Simulation summary

compound  symmetry  case  theory  mean atomic volume [Å³ per atom]  measured
cubic MgHf3C  Pm-3m  -  PET-MAD-S 1.6 (machine-learned potential)  18.5  -
In2AlP2As  I-4m2  at 1 GPa  DFT-PBEsol  24.1  -
α-CuInSe2  -  +1.6% uniaxial strain along [110]  PET-MAD-S 1.6 (machine-learned potential)  24.7  unstrained CuInSe2 (I-42d): volume 24.24 Å³/atom (diffraction)
hexagonal Nb2PtAl3  P63/mmc  -  DFT-HSE06  15.5  -
monoclinic Zn2Sn3O8  C2/m  -  WC  12.6  -
tetragonal Ga2AlP3  I-4m2  -0.75% biaxial strain in the (001) plane  PET-OMat-S (machine-learned potential)  20.7  -
tetragonal MnGaAl2  I4/mmm  -  DFT-PBEsol  13.7  -
hexagonal Re3N  P-6m2  -  PET-MAD-S 1.6 (machine-learned potential)  12.2  -
orthorhombic ordered SrRu2SiAs0.5P0.5  Amm2  -1% uniaxial strain along [010]  AM05  17.6  -
orthorhombic ordered In0.5Ga0.5BN2  Amm2  -  DFT-PBEsol  9.2  -
rhombohedral SrIrGe2  R-3m  -  vdW-DF3-opt1  20.7  -
Ti4Pt4In2BiSb  I-4  +3% uniaxial strain along [110]  r2SCAN+D3(BJ)-ATM  20.2  -
hexagonal TiGaB  P-6m2  -  OFR2  12.1  -
Rb2CaCl2I2  I4/mmm  +1% biaxial strain in the (001) plane  DFT (LDA)  35.5  -
orthorhombic ordered ZnS0.5Se0.5  Pmc21  -  DFT-PBEsol  20.7  -
monoclinic ordered In0.5Ga0.25Al0.25Se  C2  -  DFT-HSE06  28.6  -